First-principles data

rhombohedral Hf5Sc2N3 (R-3m, #166) / r2SCAN / formation energy from the elements -1.2 eV/atom
orthorhombic In5Ga3As8 (Pmm2, #25), Pmm2 ordered phase, 54% dissimilar pairs / HSE06 (remark: doubtful: it includes the strain energy of another functional's geometry) / energy relative to the Pmm2 ordering with 38% unlike pairs 0.067 meV atom⁻¹
SrMg2Au2Si2 (R-3m) / HSE06 / theoretical band-gap energy 0.0 eV
orthorhombic SnO (Pmn21, #31), biaxial ε_∥ = -1.5%, (100) plane / RS-DDH / theoretical band-gap energy 2.0 eV; vs experiment: unstrained SnO (P4/nmm): band gap 0.7 eV (indirect, optical absorption)
trigonal AuAgF6 (P3, #143) / SevenNet-l3i5+D3(BJ) (machine-learned potential) (remark: doubtful: it relaxed to a cell whose proportions differ from the given one's by over 8%) / bulk modulus B 20 GPa
tetragonal RaAgSF (P4/nmm, #129), uniaxially strained by -1.5% along [001] / mBJ / electron effective mass 0.42 m_e
tetragonal Ta4CrFe3 (I4/mmm, #139), I4/mmm ordered phase, 50% dissimilar pairs / MS1 (remark: doubtful: it includes the strain energy of another functional's geometry) / total-energy difference E − E(ordered P4/mmm) -11.61 meV atom⁻¹
trigonal AuPd2CuSn2 (P3m1, #156), uniaxially strained by +0.5% along [1-100] / r2SCAN / mean density of states in a window of roughly ±0.2 eV centred on E_F 0.299 states/eV per atom / energy difference ΔE with respect to the unstrained lattice -0.127 meV atom⁻¹ / σ (uniaxial, tension positive) -0.719 GPa
tetragonal Fe2CoGe (P4/mmm, #123) / optPBE-vdW / cell volume per atom 12 Å^3/atom
monoclinic Hf2Ti4NiSb (Pm, #6), biaxial ε_∥ = -1.6%, (100) plane / CHGNet 0.3.0 (machine-learned potential) / cell volume per atom 18 Å^3/atom
tetragonal Fe2B (I4/mcm, #140), biaxial ε_∥ = +1.2%, (001) plane / r2SCAN+rVV10 (remark: doubtful) / energy difference ΔE with respect to the unstrained lattice 2.885 meV atom⁻¹ / average in-plane stress (tensile positive) 4.362 GPa
rhombohedral InAlO3 (R3c, #161) / SCAN+rVV10 / electron effective mass 0.31 m_e
cubic NaYCo4O8 (F-43m, #216), biaxial ε_∥ = -1%, (001) plane / r2SCAN (remark: doubtful) / electron effective mass 1.06 m_e
hexagonal Mo2Co3Si (P63/mmc, #194) / HSE06 / cell volume per atom 12 Å^3/atom
tetragonal Sr2Au10AlGa (P-4m2, #115) / r2SCAN / a-axis lattice constant 7.205 angstrom / c 5.327 angstrom / ρ_calc 13.46 g/cm^3 / mean distance to the closest neighbouring atom 2.802 angstrom / min. Au–1NN distance 2.663 angstrom / longest Au bond length in the first coordination shell 3.326 angstrom
TiSn2S3Se3 (R3), +2% uniaxial strain along [11-20] / HSE06+D3 / a-axis lattice constant 6.374 angstrom / c 18.42 angstrom / ρ_calc 4.694 g/cm^3 / mean distance to the closest neighbouring atom 2.515 angstrom / min. Se–1NN distance 2.634 angstrom / longest Se bond length in the first coordination shell 2.694 angstrom
orthorhombic Zr3Co3Zn2Hg (Amm2, #38), biaxial ε_∥ = -1.5%, (001) plane / r2SCAN / net spin moment 0.2 μB/atom
orthorhombic ZrSc2Pt3In3 (Amm2, #38) / r2SCAN+D3(BJ) / mean density of states in a window of roughly ±0.2 eV centred on E_F 0.507 states/eV per atom
trigonal In5AlP4Sb2 (P3m1, #156), in the unit cell of In5AlAs4Sb2 / r2SCAN+SOC (remark: doubtful: the gap is so narrow that the bands may be crossed or inverted) / theoretical minimum direct band gap 0.107 eV
cubic RbMnCl3 (Pm-3m, #221) / PBEsol / θ_D from the mean sound velocity 275.3 K
monoclinic Zn4SiGe3O12 (Cm, #8) / HSE06 / min. Zn–1NN distance 1.950 angstrom / longest Zn bond length in the first coordination shell 1.980 angstrom
orthorhombic Ti3WO8 (Immm, #71) / r2SCAN / cell volume per atom 11 Å^3/atom
trigonal NaLiNb2Te4 (P-3m1, #164) / r2SCAN (remark: without LO-TO splitting) / maximum zone-center phonon frequency (no LO-TO splitting) 312 cm^-1
orthorhombic AgYPo2 (Imma, #74) / r2SCAN / cell volume per atom 31 Å^3/atom
orthorhombic ScNiAl2 (Cmcm, #63), uniaxially strained by +3.6% along [100] / revTPSS / mean density of states in a window of roughly ±0.2 eV centred on E_F 0.464 states/eV per atom / energy difference ΔE with respect to the unstrained lattice 8.453 meV atom⁻¹ / σ (uniaxial, tension positive) 5.038 GPa
hexagonal CaRh3Ga2 (P6/mmm, #191) / PET-MAD-S 1.6 (machine-learned potential) / min. optical phonon freq. at Γ (imag. as negative) 72.50 cm^-1
XA-type Fe2CoSi / PBEsol / a-axis lattice constant 5.532 angstrom / ρ_calc 7.795 g/cm^3 / mean distance to the closest neighbouring atom 2.396 angstrom / min. Co–1NN distance 2.396 angstrom / longest Co bond length in the first coordination shell 2.396 angstrom; vs experiment: a = 5.64 Å (polycrystal, 295 K, powder X-ray diffraction)
trigonal BaTaRhO6 (P312, #149) / MACE-MPA-0 (machine-learned potential) / bulk modulus B 79 GPa
tetragonal AgCu3Zn4 (P4/mmm, #123) / PBEsol (remark: without LO-TO splitting) / maximum zone-center phonon frequency (no LO-TO splitting) 219 cm^-1
orthorhombic Sr3Ni2O5 (Cmmm, #65) / rigid-ion Morse (force field) (remark: doubtful: it relaxed to a cell whose proportions differ from the given one's by over 8%) / cell volume per atom 14 Å^3/atom
monoclinic Sc2Ga4AlInO12 (C2, #5), uniaxially strained by +1% along [100] / PET-OMat-S (machine-learned potential) / energy difference ΔE with respect to the unstrained lattice 0.569 meV atom⁻¹ / σ (uniaxial, tension positive) 1.562 GPa
monoclinic SrAg2Se2 (C2/c, #15) / B1WC / theoretical minimum direct band gap 1.539 eV